Computed values

Cr1 P1 Ru1 (Pnma), at 5 GPa
functional: HSE06
calculated direct band gap: 0.576 eV
maximum site-projected spin moment: 3.396 Bohr magnetons
median of the energy distribution of optical transitions: 2.473 eV

TlGaSSe (P63mc), +3.6% uniaxial strain along [11-20], other dimensions held
functional: SCAN0
calculated direct band gap: 1.501 eV

Br2 H2 Hf2 Se1 Te1 (Pm)
functional: GW (G0W0@r2SCAN)
calculated direct band gap: 2.785 eV
median of the energy distribution of optical transitions: 6.140 eV

O2 Si1 (P6_322)
functional: HSE06
calculated direct band gap: 7.351 eV
measured: O2 Si1 (P42/mnm): optical gap = 8.75 eV (single crystal, 290 K, optical absorption threshold)

Cs3Ag3P2 (R-3m)
functional: HSE06
calculated direct band gap: 2.136 eV

Na2 Ni1 O3 (C2/m), on the lattice of Na2PdO3
functional: GW (G0W0@PBEsol)
calculated direct band gap: 1.540 eV

Cd1 O6 Sr2 U1 (Fm-3m)
functional: mBJ
calculated direct band gap: 2.001 eV

Ag2InBr5 (Cmcm)
functional: HSE06
calculated direct band gap: 2.270 eV

spinel ZnGa2O4, -0.8% uniaxial strain along [001]
functional: RS-DDH
calculated direct band gap: 5.161 eV

Pb3 S4 Se2 Sn3 (P3m1)
functional: CAM-B3LYP
remark: doubtful: it relaxed to a cell whose proportions differ from the given one's by over 8%
calculated direct band gap: 3.367 eV

Ba1 Cs2 O2 (P-1)
functional: r2SCAN0
calculated direct band gap: 3.232 eV

Br3 Cs1 Cu1 (I4/mmm), +1.6% uniaxial strain along [001]
functional: HSE06
calculated direct band gap: 0.736 eV
strain energy Es: 0.535 meV atom⁻¹
σ (uniaxial, tension positive): 0.262 GPa